[PBE] tetragonal ordered Sn0.25Ge0.25Si0.5O2 in I-4m2 (remark: doubtful: it includes the strain energy of another functional's geometry): formation energy = -1.85 eV per atom
[PET-OMat-S (machine-learned potential)] orthorhombic In2BiBr in Imm2, under biaxial strain of +0.75% in the (001) plane (remark: doubtful: it relaxed to a cell whose proportions differ from the given one's by over 8%): V/N = 32.7 Å3/atom
[PBE+D3] monoclinic ordered GeS0.5Se1.5 in C2, -1.6% uniaxial strain parallel to [001]: calculated minimum direct band gap = 1.825 eV
[mBJ] trigonal Sr2HfSnS6 in P-3m1: hole effective mass (harmonic mean over directions) = 0.712 mₑ
[PBEsol] monoclinic MgLa2ZrO6 in P21/c, +1.5% [100] uniaxial strain, lateral dimensions fixed (remark: doubtful): electron effective mass = 1.51 mₑ
[PBE] orthorhombic ZnPdO2 in Pmna, under biaxial strain of -2% in the (010) plane: V/N = 12.5 Å3/atom
[PBE] cubic SrNiAs in P213: largest local spin magnetic moment μ_spin = 0.000 Bohr magnetons
[PBEsol] trigonal Ga2NAs in P3m1, under biaxial strain of +1.2% in the (0001) plane: lattice strain Δd/d0 of the (0001) planes = -0.580 %
[PBE] tetragonal erbium tantalate in I-4m2: spin polarisation of the electronic states near the Fermi level = -100 %, largest local spin magnetic moment μ_spin = 2.866 Bohr magnetons
[PBE] SnZnS2, 2D form, fixed SnZnSe2 cell: electron effective mass = 0.17 mₑ
[rev-vdW-DF2] trigonal TiPt4Te6Se4 in P3m1, under biaxial strain of +2.4% in the (0001) plane: a = 4.003 Å, lattice parameter c = 26.07 Å, theoretical density = 8.766 g/cm3, average nearest-neighbor distance ⟨dNN⟩ = 2.678 Å, minimum first-shell distance around Te = 2.669 Å, longest Te–neighbour distance in the first coordination sphere = 2.821 Å
[PBE0@PBE] LiCl in P63mc: calculated minimum direct band gap = 8.087 eV; vs observed: LiCl (NaCl structure, Fm-3m): band gap 9.5 eV (approximate value)
[PBE] CdZnTe2 in R3m, +2% biaxial strain in the (0001) plane, other dimensions held: hole effective mass (harmonic mean over directions) = 0.173 mₑ, energy relative to the unstrained structure = 6.771 meV atom⁻¹, average in-plane normal stress (+ tensile, − compressive) = 1.597 GPa
[PBEsol] cubic ordered BaZr0.5Hf0.5O3 in Fm-3m: V/N = 14.6 Å3/atom
[PET-OMat-S (machine-learned potential)] tetragonal TiNb2CN2 in I4mm: second-order elastic constant C44 = 113.8 GPa
[SevenNet-l3i5 (machine-learned potential)] tetragonal IrCoNiSi6 in I4mm: second-order elastic constant C44 = 47.98 GPa, VRH Poisson's ratio = 0.406, speed of sound (longitudinal, polycrystalline) = 5.764 km/s, polycrystalline transverse sound velocity = 2.294 km/s, elastic Debye temperature θD = 322.3 K
[PBEsol] monoclinic CuGaSSe in Cc, under 4 GPa (remark: doubtful): minimum first-shell distance around Ga = 2.274 Å
[PBEsol] hexagonal MnMoN2 in P-6m2, under biaxial strain of -1% in the (11-20) plane: total magnetic moment per atom = 0.00 μB per atom
[rev-vdW-DF2] trigonal Sc2Ge2Te5 in P-3m1, +3% (0001) biaxial strain, out-of-plane dimension fixed: calculated minimum direct band gap = 0.820 eV
[AM05] rhombohedral nickel oxide in R-3m: calculated VBM–CBM gap = 0.49 eV; vs observed: band gap 3.5 eV (4 K, optical reflectivity)
[PBEsol] orthorhombic Ta2IrCo5 in Amm2: electronic DOS in a window of about ±0.2 eV centered on the Fermi energy = 0.882 states/eV per atom, Hill-averaged shear modulus GH = 139.3 GPa, polycrystalline Young's modulus (Hill) = 359.8 GPa, VRH Poisson's ratio = 0.291, speed of sound (longitudinal, polycrystalline) = 5.713 km/s, polycrystalline transverse sound velocity = 3.101 km/s
[PBE] tetragonal LiAgF2 in I-42d (remark: without LO-TO splitting): highest phonon wavenumber at q = 0 (without LO–TO splitting) = 455 cm-1
[r2SCAN] orthorhombic ordered Si1.5Ge0.5C in Imm2, under biaxial strain of -2% in the (001) plane: V/N = 12.8 Å3/atom
[PBE] ordered GaTe0.25Se0.5S0.25, 2D form (remark: doubtful): electron affinity χ = 3.82 eV